At the PBE+D3(BJ) level, 3R-MoS2 (+2.4% [11-20] uniaxial strain) (remark: without LO-TO splitting) shows a top optical phonon of 459 cm-1. As measured, unstrained MoS2 (P63/mmc) has a highest zone-centre phonon of 470 cm⁻¹ (300 K, infrared reflectivity).
According to PET-OMAD-S (machine-learned potential), Ba2YNbO6 [Fm-3m, #225] (shear strain of +3.6% between the [110] and [001] directions) (remark: without LO-TO splitting) has a top optical phonon of 788 cm-1. Measurements on unstrained Ba2YNbO6 (Fm-3m) find a highest zone-centre phonon of 806 cm⁻¹ (powder, Raman).
According to DFT (LDA), NaYAsBr [R3m, #160] (+2% biaxial strain parallel to (0001)) (remark: without LO-TO splitting) has a top optical phonon of 201 cm-1.
According to DFT (PBEsol), B1 BaS (remark: without LO-TO splitting) has a top optical phonon of 148 cm-1. As measured, it has a highest zone-centre phonon of 150 cm⁻¹ (infrared reflection TO mode).
At the Stillinger-Weber (force field) level, ordered Cd0.5Hg0.5Te [P3m1, #156] (at 2 gigapascals) (remark: without LO-TO splitting) shows a top optical phonon of 206 cm-1.
At the DFT (PBE) level, AgCuCl2 [P3m1, #156] (+1.2% biaxial strain parallel to (0001)) (remark: without LO-TO splitting) shows a top optical phonon of 233 cm-1.
At the Stillinger-Weber (force field) level, Hg2Cd4Se3Te3 [P3m1] (remark: without LO-TO splitting) shows a top optical phonon of 245 cm-1.
At the PBE+D3(BJ) level, AlB2N2P [Cm, #8] (-0.5% [001] uniaxial strain) (remark: without LO-TO splitting) shows a top optical phonon of 1379 cm-1.
At the SevenNet-l3i5 (machine-learned potential) level, ScInGa2S6 [P-3m1, #164] (remark: without LO-TO splitting) shows a top optical phonon of 346 cm-1.
According to PET-OMat-S (machine-learned potential), PtMg2 [Fm-3m, #225] (remark: without LO-TO splitting) has a top optical phonon of 268 cm-1.
According to DFT (PBEsol), Zn4GeSiO8 [I-4, #82] (remark: without LO-TO splitting) has a top optical phonon of 882 cm-1.
At the DFT (PBE) level, MgCdZnO3 [P3m1, #156] (-1.5% [1-100] uniaxial strain) (remark: without LO-TO splitting) shows a top optical phonon of 512 cm-1.
According to PET-OMat-S (machine-learned potential), InGa3P3Sb [Pmm2, #25] (remark: without LO-TO splitting) has a top optical phonon of 345 cm-1.
According to MACE-MPA-0 (machine-learned potential), Mo2CrN3 [R32, #155] (remark: without LO-TO splitting) has a top optical phonon of 597 cm-1.
At the PET-OMat-S (machine-learned potential) level, Fe3Pt2Ni5 [C2/m, #12] (remark: without LO-TO splitting) shows a top optical phonon of 279 cm-1.
According to DFT (PBEsol), SrZnH2F2 [Cmmm] (remark: without LO-TO splitting) has a top optical phonon of 1274 cm-1.
At the MEAM (force field) level, Mn2CrCo [Pmm2, #25] (remark: without LO-TO splitting) shows a top optical phonon of 236 cm-1.
At the DFT (PBEsol) level, rock-salt CrN (remark: not the ground state; without LO-TO splitting) shows a top optical phonon of 287 cm-1. In experiments on CrN (Fm-3m), the highest zone-centre phonon is 403 cm⁻¹ (film, 300 K, far-infrared ellipsometry).
At the SevenNet-l3i5 (machine-learned potential) level, antiperovskite Ti3AlC (remark: without LO-TO splitting) shows a top optical phonon of 596 cm-1.
At the SevenNet-0 (machine-learned potential) level, Ba2ZrPbO6 [P4/mmm] (remark: without LO-TO splitting) shows a top optical phonon of 677 cm-1.
According to DFT (PBEsol), Re3MoO12 [Im-3m] (remark: without LO-TO splitting) has a top optical phonon of 957 cm-1.
At the DFT (LDA) level, gray selenium (Se) (-3.6% (0001) biaxial strain, out-of-plane dimension fixed) (remark: without LO-TO splitting) shows a top optical phonon of 198 cm-1. Experiment gives unstrained Se (P3221) a highest zone-centre phonon of 237 cm⁻¹ (Raman-active A1 mode).
According to DFT (PBEsol), AlB2-type TiB2 (remark: without LO-TO splitting) has a top optical phonon of 902 cm-1.
At the PBE+D3 level, wurtzite CdSe [P63mc] (+3% uniaxial strain along [0001]) (remark: without LO-TO splitting) shows a top optical phonon of 179 cm-1.